Q: What does PBEsol give for lutetium chromite [Pnma] (compare: elements)?
A: The volume in PBEsol is 10.39 Å³ per atom, the formation energy in PBEsol is -2.832 eV per atom and the largest moment on an atom in PBEsol is 2.19 μB.

Task: estimate the PBEsol result for MAX-phase Ti2GaC (compare: mixture).
Answer: volume in PBEsol 13.34 Å³ per atom and formation energy in PBEsol -0.825 eV per atom

Task: estimate the PBEsol result for ε-zirconium dihydride (compare: elements).
Answer: volume in PBEsol 8.93 Å³ per atom and formation energy in PBEsol -0.674 eV per atom
In the lab, ZrH2 (I4/mmm) shows a volume of 9.13 Å³/atom (diffraction) and a formation enthalpy of -166.1 kJ/mol, or -0.5738 eV/atom (298 K).

Q: What does PBEsol give for Hg2TiI6 [P-1] (compare: mixture)?
A: The volume in PBEsol is 35.67 Å³ per atom and the formation energy in PBEsol is -0.458 eV per atom.

Q: What does PBEsol give for Pr3MgBi5 [P63/mcm] (compare: mixture) (remark: 4f levels left out)?
A: The volume in PBEsol is 29.00 Å³ per atom and the formation energy in PBEsol is -0.705 eV per atom.

Q: What does PBEsol give for caesium germanium iodide [R3m] (compare: elements)?
A: The volume in PBEsol is 40.51 Å³ per atom and the formation energy in PBEsol is -0.839 eV per atom.
In experiments on it, the volume is 42.79 Å³/atom (293 K, diffraction).

Task: estimate the PBEsol result for Pr3Pt3Bi4 [I-43d] (compare: mixture) (remark: 4f levels left out).
Answer: volume in PBEsol 25.43 Å³ per atom and formation energy in PBEsol -0.859 eV per atom

Q: What does PBEsol give for CuNiO(PO4) [C2/m] (compare: mixture)?
A: The volume in PBEsol is 11.11 Å³ per atom, the formation energy in PBEsol is -1.348 eV per atom and the largest moment on an atom in PBEsol is 0.82 μB.

Q: What does PBEsol give for ZrNH [F-43m] (compare: mixture)?
A: The volume in PBEsol is 10.26 Å³ per atom and the formation energy in PBEsol is -1.216 eV per atom.

Task: estimate the PBEsol result for Sr(OH)F·H2O [Pmc21] (compare: mixture).
Answer: volume in PBEsol 9.87 Å³ per atom and formation energy in PBEsol -1.990 eV per atom

Q: What does PBEsol give for aluminum orthophosphate [Fddd] (compare: structure)?
A: The volume in PBEsol is 21.03 Å³ per atom and the formation energy in PBEsol is -2.675 eV per atom.
Experiment gives AlPO4 (P3121) a volume of 12.86 Å³/atom (diffraction). Experiment gives AlPO4 (phase not stated) a formation enthalpy of -1733.8 kJ/mol (single crystal, 298 K).

Task: estimate the PBEsol result for Ca2Si [Fm-3m] (compare: structure).
Answer: volume in PBEsol 29.73 Å³ per atom and formation energy in PBEsol -0.457 eV per atom
In experiments on Ca2Si (Pnma), the formation enthalpy is -168 kJ/mol (powder, 298 K, Knudsen effusion mass spectrometry and microbalance).

Task: estimate the PBEsol result for AlCmO3 [R-3c] (compare: elements).
Answer: volume in PBEsol 10.46 Å³ per atom, formation energy in PBEsol -3.221 eV per atom and largest moment on an atom in PBEsol 6.30 μB

Q: What does PBEsol give for YPtSb [F-43m] (compare: elements)?
A: The volume in PBEsol is 23.20 Å³ per atom and the formation energy in PBEsol is -1.234 eV per atom.
Measurements on it find a volume of 23.05 Å³/atom (diffraction).

Q: What does PBEsol give for BeB2C2 [Pmmn] (compare: mixture)?
A: The volume in PBEsol is 7.70 Å³ per atom and the formation energy in PBEsol is -0.096 eV per atom.

Q: What does PBEsol give for cubic potassium cesium antimonide (compare: elements)?
A: The volume in PBEsol is 38.96 Å³ per atom and the formation energy in PBEsol is -0.420 eV per atom.